Ni3Mn (#123); DFT (PBE) (remark: not the ground state); crystallographic density D_x 8.686 g/cm³; average nearest-neighbor distance 2.494 Å; lattice parameter a 2.494 Å; unit-cell edge length c 7.098 Å; mean bond length between the Ni site and its 8 nearest neighbours 2.498 Å
BaCaFe2O6 (P4/mmm), no spin; SCAN (remark: doubtful: it includes the strain energy of another functional's geometry); energy relative to the ferromagnetically initialized state 1497 meV per Fe atom
Mo3WS8 (#187); rev-vdW-DF2; bulk modulus K 58 GPa
gallium(III) phosphide (GaP) (#166); PBEsol+D3(BJ); computed band gap 0.74 eV; vs measured: GaP (phase not stated): band gap 2.34 eV (indirect, valence band top at zone centre to X)
SnTiS3Se, isolated sheet, biaxial in-plane strain ε = +1%; PET-OMat-S (machine-learned potential); E_strain 1.705 meV/atom; mean normal membrane stress (tension positive) 0.700 N/m
Pd2Au3Bi2Si3 (P2/m); DFT (PBEsol); computed band gap 0.00 eV
V3S4 (P63/m), +0.8% uniaxial strain along [11-20]; WC; density of states within about 0.4 eV of the Fermi energy 0.575 states/eV per atom
GeSi3C3Sn (#156), under biaxial strain of -0.75% in the (10-10) plane; CHGNet 0.3.0 (machine-learned potential); average volume per atom 13.9 A^3/atom
chromium orthovanadate (CrVO4) (#109), sheared by +1.5% between the [100] and [001] axes; DFT (PBE); average nearest-neighbor distance 1.857 Å; min. V–1NN distance 1.785 Å; longest V bond length in the first coordination shell 2.127 Å
V3ZrSi4 (#6); PET-OMat-S (machine-learned potential); frequency of the lowest Γ-point optical mode (negative values denote imaginary frequencies) 169.1 cm⁻¹
TiNbMo2 (Imm2), -0.8% uniaxial strain along [100]; r2SCAN meta-GGA; longest Ti bond length in the first coordination shell 3.188 Å; mean strain normal to the load axis 0.246 %
MgSnCd2O4 (#99); MACE-MPA-0 (machine-learned potential); ΔH_f -1.41 eV atom⁻¹
Ti2CaBaO6 (#225); DFT (PBEsol); electron band mass 0.54 mₑ
cubic strontium hafnium oxide (#221); GW (G0W0@PBE); computed E_g (direct) 5.850 eV; vs measured: SrHfO3 (Pnma): band gap 6.1 eV (film, spectroscopic ellipsometry)
Cu2H2OS (#6), under biaxial strain of -0.8% in the (001) plane; DFT (PBE); frequency of the lowest Γ-point optical mode (negative values denote imaginary frequencies) -92.44 cm⁻¹
AlGaNAs (P1); DFT (PBEsol); density of states within about 0.4 eV of the Fermi energy 0.158 states/eV per atom; energy relative to the Cm ordering with 67% unlike pairs -0.986 meV/atom